With DFT (r2SCAN), we obtain for NbZrV2Si4 (Pmm2, #25) (at 8 GPa) a volume per atom of 14.4 Å³/atom.
With r2SCAN+D3(BJ), we obtain for ordered AlP0.5As0.5 (R3m, #160) (-1.5% uniaxial strain along [1-100]) an elastic strain energy of 1.950 meV per atom and a uniaxial tensile stress (negative in compression) of -1.933 GPa.
Calculations on CuInB2C2 (P-3m1) (at 3 GPa) with DFT-PBE yield an electronic DOS in a window of about ±0.2 eV centered on the Fermi energy of 0.189 states/eV per atom.
With PBE+D3(BJ), we obtain for CuScBr4 (C2/m, #12) (remark: doubtful) an electron effective mass m* of 1.15 m0.
With DFT (LDA), we obtain for InAlPI (P4mm, #99) (on the lattice of InGaPI) an electronic DOS in a window of about ±0.2 eV centered on the Fermi energy of 0.325 states/eV per atom and an average v_F of 6.395 10⁵ m/s.
Calculations on 10H-ZnS with r2SCAN+D3(BJ)-ATM yield an electron effective mass m* of 0.20 m0. Measurements on ZnS (phase not stated) find an electron mass of 0.28 m_e (at Γ).
With DFT-PBE, we obtain for Cs (Im-3m, #229) (-1.5% biaxial strain in the (111) plane) an electronic DOS in a window of about ±0.2 eV centered on the Fermi energy of 1.268 states/eV per atom, an average v_F of 5.464 10⁵ m/s, an elastic strain energy of 0.419 meV per atom and a mean in-plane normal stress in the tension-positive convention of -0.046 GPa.
Calculations on CdPtH6 (R-3) with DFT (LDA) (remark: doubtful) yield a harmonic average of the effective mass of holes over crystal directions of 0.353 m0.
With PET-OMAD-S (machine-learned potential), we obtain for Nb3Si3C4Ge2 (P3m1, #156) (at 20 GPa) a volume per atom of 12.8 Å³/atom.
With DFT-PBE, we obtain for Y3InN4 (R-3m) a calculated density of 6.351 g/cm3, a mean nearest-neighbour (NN) spacing of 2.421 Å, a cell length a of 3.458 Å, a lattice parameter c of 33.15 Å and a ⟨d_NN⟩ (In site, 6-fold coordination) of 2.406 Å.
With DFT-PBEsol, we obtain for ordered Ge0.125Si0.875 (R3, #146) (+1.6% biaxial strain in the (0001) plane) an elastic strain energy of 5.404 meV per atom and a mean in-plane normal stress in the tension-positive convention of 2.856 GPa.
Calculations on alpha-Ti (P63/mmc) (+1% biaxial strain in the (0001) plane, other dimensions held) with MACE-MPA-0 (machine-learned potential) yield a lowest zone-center optical phonon frequency (negative if imaginary) of 104.5 cm⁻¹.
With DFT (LDA), we obtain for γ-P3N5 (Imm2, #44) (-1.2% biaxial strain in the (001) plane) a static dielectric constant of 10.3. In experiments on P3N5 (amorphous), the static permittivity is 4.4 (film, 298 K, plasma-deposited, independent of frequency).
Calculations on ZrCuHg2 (F-43m, #216) with DFT-PBE yield a volume per atom of 19.2 Å³/atom. As measured, it has a volume of 21.07 Å³/atom (diffraction).
Calculations on HfGe4SiN8 (C2/m, #12) with DFT-PBEsol yield a shortest center-to-vertex distance in the N coordination polyhedron of 1.864 Å and a distance from N to its farthest first-shell neighbor of 2.115 Å.
Calculations on ordered Mg0.375Zn0.625O (Pm, #6) with PBEsol+D3 (remark: doubtful: the differences between the cells may be largely numerical noise or rounding) yield an electron effective mass m* of 0.24 m0.